Computed values

Compound	Symmetry	Case	Functional	Remark	Highest-frequency Γ mode without LO–TO splitting [cm^-1]	measured
LiPt₂	Fd3̄m, no. 227	-	CHGNet 0.3.0 (machine-learned potential)	without LO-TO splitting	231	-
anatase-type zirconium dioxide	-	uniaxial [001] strain of +1.5%	DFT-PBEsol	without LO-TO splitting	623	unstrained ZrO2 (monoclinic, P21/c): highest zone-centre phonon 757 cm⁻¹ (highest Raman-active mode, Raman spectroscopy)
cubic PZO	-	-	RPBE	without LO-TO splitting	507	-
Ba₃SnTi₂O₉	P4/mmm, no. 123	-	MACE-MPA-0 (machine-learned potential)	without LO-TO splitting	653	-
ordered InP₀.₅As₀.₅	P4̄m2, no. 115	uniaxial [001] strain of +2%	DFT-r2SCAN	without LO-TO splitting	297	-
ordered Ti₀.₅Zr₀.₅O₂	Cmmm, no. 65	-	DFT-PBE	without LO-TO splitting	761	Ti0.5Zr0.5O2 (alloy, Pbcn): highest zone-centre phonon 799 cm⁻¹ (Raman spectroscopy)
ordered PbZr₀.₅Ti₀.₅O₃	P4mm, no. 99	uniaxial [110] strain of -2%	DFT-PBEsol	without LO-TO splitting	787	-
Si₂CGe	P3m1, no. 156	-	PET-OMat-S (machine-learned potential)	without LO-TO splitting	678	-
β-NaFeO2-type magnesium silicon nitride	-	uniaxial [010] strain of +2.4%	PET-OMat-S (machine-learned potential)	without LO-TO splitting	928	unstrained MgSiN2 (wurtzite-derived orthorhombic, Pna21): highest zone-centre phonon 1026 cm⁻¹ (powder, Raman)
ordered HgSe₀.₄Te₀.₆	R3m, no. 160	-	SevenNet-l3i5 (machine-learned potential)	without LO-TO splitting	150	-
In₂AlB₃N₆	P6̄, no. 174	-	PET-OMAD-S+D3(BJ) (machine-learned potential)	without LO-TO splitting	1361	-
HfWO₅	I4mm, no. 107	-	PET-OMat-S (machine-learned potential)	without LO-TO splitting	991	-